Calculations on KZrS2 in #166 with r2SCAN+rVV10 yield a bulk modulus B of 64 GPa.
Calculations on Fe3NiN in Pm-3m with r2SCAN yield a bulk modulus B of 205 GPa.
With r2SCAN+rVV10, we obtain for tetracalcium trialuminate (Ca4Al6O13) in #217 a bulk modulus B of 103 GPa.
With r2SCAN, we obtain for CaLaSn2 in #38 a bulk modulus B of 51 GPa.
Calculations on Ca4Ag3Zn in Pmm2 with r2SCAN yield a bulk modulus B of 37 GPa.
With r2SCAN+rVV10, we obtain for Zr2Sb2H in #12 a bulk modulus B of 103 GPa.
With r2SCAN, we obtain for Ba6Mg23 in #225 a bulk modulus B of 26 GPa.
Calculations on LiNiPt2O6 in #12 with r2SCAN yield a bulk modulus B of 73 GPa.
Calculations on HgZn3Se4 in I-42m with r2SCAN+rVV10 yield a bulk modulus B of 64 GPa.
With r2SCAN, we obtain for Ti5VC3 in #12 a bulk modulus B of 203 GPa.
With r2SCAN+rVV10, we obtain for HfZr3N2 in #164 a bulk modulus B of 167 GPa.
With r2SCAN, we obtain for Pt2GaSi2 in #194 a bulk modulus B of 165 GPa.
With r2SCAN+rVV10, we obtain for Y2GaTe in #63 a bulk modulus B of 69 GPa.
Calculations on Co7Ni3 in #38 with r2SCAN yield a bulk modulus B of 217 GPa.
With r2SCAN, we obtain for Sr3AgSn2 in Pnma a bulk modulus B of 30 GPa.
With r2SCAN, we obtain for YAu2Si2 in #139 a bulk modulus B of 127 GPa.
Calculations on ZnMnTi2O6 in #146 with r2SCAN+U yield a bulk modulus B of 184 GPa.
Calculations on Mg17HgAl11 in #8 with r2SCAN yield a bulk modulus B of 54 GPa.
Calculations on Ag(C5H5N)(SCN) in #19 with r2SCAN+D4 yield a bulk modulus B of 11 GPa.
Calculations on KCuTe2 in #129 with r2SCAN+rVV10 yield a bulk modulus B of 31 GPa.
With r2SCAN, we obtain for LiBaSb in #62 a bulk modulus B of 31 GPa.
Calculations on Bi2I4O13 in #19 with r2SCAN+rVV10 yield a bulk modulus B of 45 GPa.
Calculations on PuFeSi2 in #11 with r2SCAN yield a bulk modulus B of 119 GPa.
Calculations on BaCa7Zr12O32 in #8 with r2SCAN yield a bulk modulus B of 118 GPa.
As measured, MgAl2O4 (Cmcm) has a bulk modulus of 204 GPa (powder, X-ray diffraction in a helium-loaded diamond anvil cell). With r2SCAN, we obtain for CaTi2O4-type magnesium aluminate a bulk modulus B of 218 GPa.
With r2SCAN+rVV10, we obtain for OsAl15Bi8As8 in #5 a bulk modulus B of 61 GPa.
With r2SCAN, we obtain for Y2GaSe in Cmcm a bulk modulus B of 78 GPa.
Calculations on Zn2Ti3O8 in #212 with r2SCAN yield a bulk modulus B of 140 GPa.
With r2SCAN, we obtain for V2Cr2C3 in #63 a bulk modulus B of 249 GPa.
With r2SCAN, we obtain for TaTc in #221 a bulk modulus B of 274 GPa.
With r2SCAN+rVV10, we obtain for K4MgBr6 in #167 a bulk modulus B of 19 GPa.
With r2SCAN, we obtain for In3SeS3 in #217 a bulk modulus B of 54 GPa.